Computed values

As measured, unstrained RbYbSe2 (R-3m) has a = 4.137, c = 23.643 Å (single crystal, 200 K, single-crystal X-ray diffraction). At the HSE06 level, RbYbSe2 (space group R-3m) (+0.5% biaxial strain in the (0001) plane) (remark: doubtful: two programs disagree under PBEsol) shows a unit-cell parameter a of 4.171 Å, an avg. NN distance r_NN of 2.992 Å, a distance from selenium to the closest atom in its first coordination shell of 2.846 Å and a longest Se–X distance (X = first-shell neighbor) of 2.846 Å.

According to r2SCAN, Ge5Si7C4 (space group Pm) (-1% uniaxial strain along [001]) has a unit-cell parameter a of 7.111 Å, a b of 3.523 Å, a c lattice constant of 10.49 Å, a density of 4.072 g cm⁻³, an avg. NN distance r_NN of 2.072 Å and a distance from germanium to the closest atom in its first coordination shell of 2.007 Å.